DFT results

In5PAs2Sb2 (Imm2) by SCAN0 -> theoretical direct gap E_g,dir 0.926 eV
cubic calcium metasilicate perovskite (Pm3̄m, cubic), biaxial ε_∥ = +3%, (110) plane by rigid-ion Morse (force field) -> strain energy 25.83 meV/atom, average in-plane normal stress (+ tensile, − compressive) 13.62 GPa
chromium dinitride (P6₃/mmc, hexagonal) by PET-OMat-S (machine-learned potential) -> formation energy per atom -0.39 eV atom⁻¹
BiIn₄P₂Sb (P3m1, trigonal) by r2SCAN+D3(BJ) (remark: doubtful: it includes the strain energy of another functional's geometry) -> formation energy per atom -0.16 eV atom⁻¹
RbSe3Br (R3m) by LDA -> m_e* 1.15 m₀
Rh (R-3m) by GFN1-xTB (tight binding) -> energy relative to fcc 32.34 meV/atom
As₂BiIn₄N (R3m, rhombohedral) by PBEsol (remark: without LO-TO splitting) -> ω_max(Γ) 499 cm⁻¹
BaK₂O₈W₂ (R3̄m, rhombohedral) by r2SCAN -> formation energy per atom -2.60 eV atom⁻¹
Co₂IrNb (P4/mmm, tetragonal), biaxial ε_∥ = -0.8%, (110) plane by r2SCAN (remark: without LO-TO splitting) -> ω_max(Γ) 247 cm⁻¹
HfHgTe2 (P3m1) by LDA (remark: doubtful: it includes the strain energy of another functional's geometry) -> formation energy per atom -0.46 eV atom⁻¹
Al3Ni2 (Cmmm) by HSE06 -> theoretical band gap E_g 0.00 eV
ordered Cd₀.₈Hg₀.₂Se (R3m, rhombohedral), at p = 8 GPa by HSE06 (remark: without LO-TO splitting) -> ω_max(Γ) 229 cm⁻¹
AgLaMgNa (F4̄3m, cubic) by PBEsol -> theoretical band gap E_g 0.00 eV
ordered CaS₀.₅Se₀.₅ (P4/mmm, tetragonal), biaxial ε_∥ = -0.75%, (001) plane by BLYP+D3(BJ) -> theoretical band gap E_g 2.34 eV
AlCoLiV (F4̄3m, cubic), biaxial ε_∥ = +2.4%, (001) plane by PBEsol -> theoretical band gap E_g 0.16 eV
Au₂CuSnSr (I4̄m2, tetragonal) by r2SCAN -> electronic DOS in a window of about ±0.2 eV centered on the Fermi energy 0.387 states/eV per atom, free-carrier plasma energy averaged over all directions 5.141 eV, ω_p (basal plane) 5.627 eV, Drude plasma frequency for light polarized along c 3.995 eV, ⟨ρλ⟩ (orientational average) 15.20 10⁻¹⁶ Ω m², ab-plane ρ × λ 12.88 10⁻¹⁶ Ω m²
TiMo5Ge2 (P-4m2) by LDA -> volume 14.4 Å^3/atom
ordered CuIn₀.₅Al₀.₅SeS (P1, triclinic) by r2SCAN+D3(BJ)-ATM -> m_e* 0.15 m₀
Ag₂AlBSe₃Te (P1, triclinic) by PET-OMAD-S (machine-learned potential) -> volume 22.4 Å^3/atom
CsRbPb2STe2 (Cm) by HSE06 (remark: doubtful: it includes the strain energy of another functional's geometry) -> mixing enthalpy with respect to C2/m Cs₂Pb₂STe₂ and C2/m Rb₂Pb₂STe₂ 1.228 meV/atom
CaZnAgIn (F-43m), on the lattice of CaAuAgIn by r2SCAN+SOC -> electronic DOS in a window of about ±0.2 eV centered on the Fermi energy 0.307 states/eV per atom, average band velocity magnitude at E_F 9.181 10⁵ m/s
GeZn₃ (Pm3̄m, cubic) by r2SCAN -> formation energy per atom 0.19 eV atom⁻¹
SO2 (P212121), at 8 GPa by LDA (remark: without LO-TO splitting) -> ω_max(Γ) 1200 cm⁻¹; vs measured: SO2 (Aea2) at ambient pressure: highest zone-centre phonon = 1322 cm⁻¹ (infrared absorption)
beta-gallium(II) sulfide, initially P63/mmc by PBEsol+D3(BJ) -> volume 20.2 Å^3/atom; vs measured: volume = 21.57 Å³/atom (diffraction)